* intermetallic YAg2In (Fm-3m): PET-OMat-S (machine-learned potential) V/N 21.4 Å3/atom; vs experiment: volume 20.66 Å³/atom (diffraction)
* La4Cu4O4SSe3 (P4mm), neutral vacant Cu site (Va_Cu), 32-atom supercell: r2SCAN+D3(BJ)-ATM calculated largest eigenvalue gap in the neighborhood of the Fermi level 1.955 eV, calculated ε(lowest unoccupied) − ε(highest occupied) 0.000 eV
* Sr4BiBr5 (strontium bismuth bromide) (C2/m), (100)-oriented surface, d_slab = 9.2 Å: HSE06 calculated E_g^dir 2.104 eV
* intermetallic Nb3Mo9Al4 (P-4m2), neutral Mo on the Al site (Mo_Al) (next to 10 Mo and 2 Nb), 32-atom supercell: HSE06 N(E) within ~0.4 eV of E_F 0.333 states/eV per atom
* intermetallic Ag2Zn8Ga(100) (C2/m), d_slab = 20.1 Å: HSE06 calculated band gap 0.00 eV
* Ba2YbNbO6 (Fm-3m), S substituting for O, 1 in 18: r²SCAN average of the 2 shortest interatomic distances from the doping site 2.493 angstrom, relative change in mean atomic volume 3.800 %
* InGa2Sb3 (indium gallium antimonide) (C2221), (110)-oriented surface, d_slab = 12.0 Å: r2SCAN-L electron work function 4.19 eV
* BeHgPb2S4 (beryllium mercury lead sulfide) (P-42m): PBEsol median energy of optical excitations 3.764 eV
* Cu12Ga3Ge (copper gallium germanide) (Fmm2): PBEsol N(E) within ~0.4 eV of E_F 0.300 states/eV per atom
* Li4Ca3Si2N6 (C2/m): DSH calculated largest eigenvalue gap in the neighborhood of the Fermi level 4.384 eV, calculated ε(lowest unoccupied) − ε(highest occupied) 4.384 eV
* NaBeP (sodium beryllium phosphide) (P4/nmm), (100)-oriented surface, d_slab = 5.6 Å: r²SCAN ionization potential 3.92 eV
* CrGeO4 (I41md), (110) surface, 4.4 Å film: HSEsol calculated band gap 2.21 eV